| Formula | Space group | Case | Theory | Remark | Result | expt. |
|---|---|---|---|---|---|---|
| tetragonal Pt2CuAl3 | P4/mmm | - | DFT (PBEsol) | - | DOS within ~0.4 eV of EF 0.289 states/eV per atom | - |
| rhombohedral Ca4IrO6 | R-3c | - | HSE06 hybrid DFT | - | calculated widest gap in the density of states around EF 2.741 eV; calculated occupied-unoccupied gap 0.991 eV; max. atomic spin moment ms 0.691 Bohr magnetons | ordered moment = 0.42 μB (for Ir, taking the moments' arrangement from a calculation, at 4 K, by neutron diffraction, on a powder) |
| Zr4CoAg | P4/mmm | (110) surface, 9.0 Å film | r2SCAN meta-GGA | doubtful | work function Φ 3.77 eV | - |
| stannite Cu2CdSiTe4 | - | Pd dopant on a Cd site (PdCd), on 1 of 4 sublattice sites | r2SCAN meta-GGA | - | lattice constant a 6.130 angstrom; length of lattice vector c 11.72 angstrom; ⟨dNN⟩ (dopant site, 4-fold coordination) 2.657 angstrom; atomic volume change ΔΩ/Ω0 -1.695 % | - |
| (10-10)-oriented trigonal Ti2Rh3Cu surface | P-3m1 | d_slab = 3.7 Å | DFT (PBEsol) | - | DOS within ~0.2 eV of EF 0.961 states/eV per atom | - |
| Zn4HfSnO8 | P2/m | neutral H interstitial, 28-atom cell | MS-PBEl | - | calculated widest gap in the density of states around EF 2.068 eV; calculated occupied-unoccupied gap 0.000 eV | - |
| trigonal GeBi4Se7 | P-3m1 | Te dopant on a Se site (TeSe) (site 1 of 4), on 1 of 21 sublattice sites | PBE0-1/3 | - | calculated widest gap in the density of states around EF 1.951 eV; calculated occupied-unoccupied gap 1.951 eV | - |
| In4Sn | P4/nbm | (001) surface, 13.1 Å film | DFT (PBEsol) | - | surface energy γ 0.48 J m-2 | - |
| Li9NS3 | Pm-3m | - | HSE06 hybrid DFT | - | calculated widest gap in the density of states around EF 3.507 eV; calculated occupied-unoccupied gap 3.507 eV | - |
| ZrRuSb | F-43m | (110) surface, 19.9 Å film | DFT-LDA | - | calculated E_gap 0.00 eV | - |
| Ti4GeSb7 | Pm | neutral Sb vacancy (site 3 of 7), 24-atom cell | HSE06 hybrid DFT | - | DOS within ~0.4 eV of EF 0.381 states/eV per atom | - |
| hexagonal Mo2Ir3Rh3 | P-6m2 | neutral Mo antisite on the Ir site (MoIr), simulation box of 24 atoms | HSE06 hybrid DFT | - | DOS within ~0.4 eV of EF 0.503 states/eV per atom | - |
| monoclinic Al8N7P | Cm | neutral vacancy on the Al sublattice (VAl) (site 2 of 8), simulation box of 32 atoms | DFT (PBEsol) | doubtful | net spin magnetic moment per cell 0.191 Bohr magnetons; max. atomic spin moment ms 0.010 Bohr magnetons | - |
| Nb2Si3C5 | P3m1 | Sb substituting for Si (site 3 of 3), 16.7% Sb | r2SCAN meta-GGA | - | DOS within ~0.4 eV of EF 0.267 states/eV per atom | - |
| FrRbO4 | C2/m | - | HSE06 hybrid DFT | - | calculated E_gap 0.00 eV | - |
| Mn2TiS4 | C2/m | - | DFT-LDA | doubtful: it includes the strain energy of another functional's geometry | formation energy -1.09 eV/atom | - |
| Au5Ag4Zn | P4/mmm | (110) surface, 8.1 Å film | DFT (PBEsol) | - | work function Φ 4.64 eV | - |
| tetragonal Ba2CuAuO4 | P4/mmm | neutral vacancy on the Cu sublattice (VCu), vs. pure elements, 32 atoms/cell | DFT (PBEsol) | - | defect formation enthalpy ΔHf 2.30 eV | - |
| trigonal KNaCu2Te2 | P-3m1 | Bi dopant on a Te site (BiTe), on 1 of 8 sublattice sites | DFT (PBEsol) | doubtful | net spin magnetic moment per cell 0.380 Bohr magnetons; max. atomic spin moment ms 0.058 Bohr magnetons | - |
| monoclinic Ga7As4Sb3 | Cm | neutral vacancy on the Sb sublattice (VSb) (site 3 of 3), vs. pure elements, 28 atoms/cell | DFT (PBEsol) | - | defect formation enthalpy ΔHf 2.65 eV | - |
| (110)-oriented tetragonal Nb2MoZn surface | P4/mmm | d_slab = 4.6 Å | PET-OMat-S (machine-learned potential) | - | surface energy γ 1.94 J m-2 | - |
| (100)-oriented tetragonal CsNaPo surface | P4/nmm | d_slab = 10.7 Å | HSE06 hybrid DFT | - | calculated smallest direct gap 2.106 eV | - |
| tetragonal VCuAl | P4/nmm | - | DFT-LDA | - | DOS within ~0.4 eV of EF 0.604 states/eV per atom | - |
| TiCoGe | P63mc | (10-10) surface, 13.7 Å film | HSE06 hybrid DFT | - | calculated E_gap 0.00 eV | - |